1. Zr2Pd9Zn (P4/mmm), Sc substituting for Zr, 1 in 4: HSE06 hybrid DFT substitution energy 0.11 eV
2. GaGeN₂Ti₄(112̄0) surface (No. 187), 4.5 Å slab: DFT (PBEsol) electronic density of states near the Fermi level (within about 0.2 eV) 0.704 states/eV per atom
3. beryllium zinc sulfide (BeZnS₂) (No. 8): CHGNet 0.3.0+D3(BJ) (machine-learned potential) V/N 16.7 Å^3/atom
4. Na2LaYSe4 (P2/m), neutral La interstitial, 32-atom cell, from the pure elements: DFT (PBEsol) defect formation energy 0.20 eV
5. cobalt nickel boride (Co₅NiB₂) (No. 31): PBEsol+DMFT largest long-lived d-shell local moment in the paramagnetic state 0.516 Bohr magnetons, maximum equal-time d-shell moment 1.513 Bohr magnetons
6. zinc-blende ZnS (F-43m): DFT-LDA bulk modulus B_0 85 GPa [observed: bulk modulus 77.1 GPa]
7. SeTe₇TiZr₃ (No. 156), P-for-Te substitution (PTe) (site 6 of 7), sublattice concentration 1/21: DFT (PBEsol) electronic density of states near the Fermi level (within about 0.4 eV) 0.428 states/eV per atom
8. MgMnTe2 (P-4m2): DFT-LDA (remark: not the ground state) largest local magnetic moment (spin contribution) 4.067 Bohr magnetons